We ran LDA on AlScPAs in P-4m2, tetragonal and found that its volume is 23.6 A^3/atom. We ran optB88-vdW on ordered Cs<sub>0.5</sub>Li<sub>2.5</sub>Bi in P3m1, trigonal and found that its volume is 28.8 A^3/atom. When In<sub>2</sub>HfY<sub>2</sub> in Immm, orthorhombic is calculated with r2SCAN, the volume is 27.1 A^3/atom. We ran SevenNet-0 (machine-learned potential) on Ti<sub>3</sub>TaC<sub>2</sub>N<sub>2</sub> in P4/mmm, tetragonal and found that its volume is 10.2 A^3/atom. When Ga<sub>2</sub>YLa in P4/mmm, tetragonal is calculated with r2SCAN, the volume is 24.7 A^3/atom. We ran PET-MAD-S 1.6 (machine-learned potential) on Mo<sub>2</sub>CaO<sub>5</sub> in P2<sub>1</sub>/m, monoclinic and found that its volume is 13.0 A^3/atom. When Li<sub>4</sub>Rb<sub>2</sub>KCsTe<sub>4</sub> in I4mm, tetragonal (biaxially strained by -0.75% in the (001) plane) is calculated with r2SCAN, the volume is 32.6 A^3/atom. We ran MS2 on Ta<sub>2</sub>Mg<sub>2</sub>O<sub>7</sub> in C2/m, monoclinic and found that its volume is 13.5 A^3/atom. When InGaBr6 in C2 is calculated with PET-MAD-S 1.6+D3(BJ) (machine-learned potential), the volume is 29.3 A^3/atom. Experimentally, AgGaSe2 (I-42d) has a volume of 24.42 Å³/atom (diffraction). When chalcopyrite silver gallium selenide in I-42d, tetragonal is calculated with PET-OMAD-S+D3(BJ) (machine-learned potential), the volume is 23.5 A^3/atom. When Cu<sub>2</sub>Pt in P-3m1, trigonal is calculated with HSE06, the volume is 13.2 A^3/atom. We ran MACE-MPA-0 (machine-learned potential) on Cu<sub>3</sub>Ir<sub>2</sub>Pt in P-6m2, hexagonal (biaxially strained by +0.75% in the (0001) plane) and found that its volume is 13.7 A^3/atom.